Calculated properties

Task: estimate the MACE-MPA-0 (machine-learned potential) result for trigonal ordered Hg0.5Mg0.5Se0.25Te0.75 in No. 156.
Answer: volume 34 Å³ per atom

Q: What does PET-OMAD-S (machine-learned potential) give for triclinic ordered BaSn0.25Ge0.75O3 in No. 1 ((001)-plane biaxial strain: -1%)?
A: The volume is 17 Å³ per atom.

Task: estimate the HSE06 result for SrCa5Se6 in C2/m.
Answer: volume 27 Å³ per atom

Q: What does r2SCAN give for tetragonal MgPRh5 in No. 123?
A: The volume is 14 Å³ per atom.

Task: estimate the PBEsol result for monoclinic Cd2Cl6Sr in No. 12.
Answer: volume 28 Å³ per atom

Task: estimate the PBEsol result for orthorhombic ordered Hg0.75Cd0.25S0.5Se0.5 in No. 35.
Answer: volume 27 Å³ per atom

Task: estimate the PET-MAD-S 1.6 (machine-learned potential) result for orthorhombic AgAlCuNi in No. 47 ((001)-plane biaxial strain: +1%).
Answer: volume 13 Å³ per atom

Task: estimate the r2SCAN+rVV10 result for Sn6H18F2N2Pd in C2/m (at 6 GPa).
Answer: volume 11 Å³ per atom

Task: estimate the SevenNet-0 (machine-learned potential) result for orthorhombic Au4PdY in No. 63 (remark: doubtful: it relaxed to a cell whose proportions differ from the given one's by over 8%).
Answer: volume 19 Å³ per atom

Task: estimate the HSE06 result for tetragonal B4P5Sc in No. 82.
Answer: volume 14 Å³ per atom

Q: What does BEEF-vdW give for orthorhombic Co2O3Sr in No. 65?
A: The volume is 14 Å³ per atom.

Q: What does PET-OMat-S (machine-learned potential) give for A15 Cr3Pt?
A: The volume is 13 Å³ per atom.
Experiment gives Cr3Pt (Pm-3n) a volume of 13.03 Å³/atom (diffraction).

Task: estimate the PET-MAD-S 1.6 (machine-learned potential) result for orthorhombic Cu2GeTe4Zn in No. 40 ([010] axis strained uniaxially by +1.5%).
Answer: volume 27 Å³ per atom

Task: estimate the r2SCAN result for orthorhombic ordered ScAl3As0.5P1.5 in No. 38.
Answer: volume 18 Å³ per atom

Q: What does PET-MAD-S 1.6+D3(BJ) (machine-learned potential) give for orthorhombic Al6As5BP2 in No. 44 ((001)-plane biaxial strain: -0.5%)?
A: The volume is 20 Å³ per atom.

Task: estimate the HSE06 result for CsK5P2 in P3m1.
Answer: volume 37 Å³ per atom

Q: What does HSE06+D3(BJ) give for triclinic C22H2F10O2Se3 in No. 2 (remark: doubtful: the cell isn't fully relaxed)?
A: The volume is 14 Å³ per atom.

Q: What does EAM (force field) give for orthorhombic Al6CuNiPt2 in No. 38?
A: The volume is 15 Å³ per atom.

Q: What does r2SCAN give for trigonal AsIn6P4Sb in No. 156?
A: The volume is 28 Å³ per atom.

Task: estimate the HSE06 result for ZnSb2O6 in C2/m (at 5 GPa).
Answer: volume 12 Å³ per atom
Experiment gives ZnSb2O6 (P42/mnm) at ambient pressure a volume of 11.19 Å³/atom (diffraction).

Q: What does MACE-MPA-0 (machine-learned potential) give for monoclinic Mo5V in No. 12?
A: The volume is 15 Å³ per atom.

Q: What does r2SCAN give for CuScTe2 in I-42d?
A: The volume is 30 Å³ per atom.

Task: estimate the PBEsol result for Nb7Ir in R-3m.
Answer: volume 17 Å³ per atom

Q: What does r2SCAN+D3(BJ) give for tetragonal GeIn2Te in No. 122?
A: The volume is 32 Å³ per atom.